Calculated properties

According to PET-OMat-S (machine-learned potential), Hf3NbN (Pm-3m) has an average volume per atom of 17.6 Å³ per atom.

At the sX-LDA level, L12 TaRh3 (Pm-3m) shows an average volume per atom of 13.9 Å³ per atom. In experiments on TaRh3 (Pm-3m), the volume is 14.38 Å³/atom (diffraction).

At the SevenNet-l3i5 (machine-learned potential) level, Ni2 Si2 U1 (I4/mmm) shows an average volume per atom of 14.7 Å³ per atom. In experiments on it, the volume is 15.01 Å³/atom (diffraction).

According to LDA, L21 MnRh2Si has an average volume per atom of 12.7 Å³ per atom.

At the r²SCAN level, Al4NAs2Sb (R3m) shows an average volume per atom of 21.0 Å³ per atom.

According to SOGGA, As3 Pd4 Sb1 Sr2 (P-4m2) has an average volume per atom of 20.0 Å³ per atom.

According to GGA-PBEsol, Ge3SnSe2Te2 (P4mm) has an average volume per atom of 25.3 Å³ per atom.

According to GGA-PBEsol, germanium carbide (GeC) (P3m1) (at 10 GPa) has an average volume per atom of 11.4 Å³ per atom.

According to MACE-MPA-0 (machine-learned potential), Co4IrNiAl2 (Cmmm) has an average volume per atom of 12.0 Å³ per atom.

According to SevenNet-l3i5 (machine-learned potential), Ag3 S4 Tl1 Zr1 (P-43m) has an average volume per atom of 28.5 Å³ per atom.

According to GGA-PBEsol, Co8 Mn4 Pb3 Sn1 (Pm-3m) (uniaxial strain ε = +1.6% along [001]) has an average volume per atom of 13.4 Å³ per atom.

At the PET-OMat-S (machine-learned potential) level, A15 Cr3Ir (+1.5% equibiaxial strain in (001)) shows an average volume per atom of 12.8 Å³ per atom. Measurements on unstrained Cr3Ir (Pm-3n) find a volume of 12.71 Å³/atom (diffraction).

At the PET-OMat-S (machine-learned potential) level, Co2 Ni1 Ru3 (Amm2) (+3% equibiaxial strain in (100)) shows an average volume per atom of 12.8 Å³ per atom.

According to GGA-PBEsol, Lu3 N9 O1 Si5 (Pbcm) has an average volume per atom of 11.5 Å³ per atom.

According to GGA-PBEsol, Cd1 Hg1 Te4 Zn2 (Cm) (+1% equibiaxial strain in (001)) has an average volume per atom of 31.4 Å³ per atom.

At the r²SCAN+D3(BJ) level, HfSnSe4 (P-1) (P-1 order with 58% unlike pairs) shows an average volume per atom of 26.4 Å³ per atom.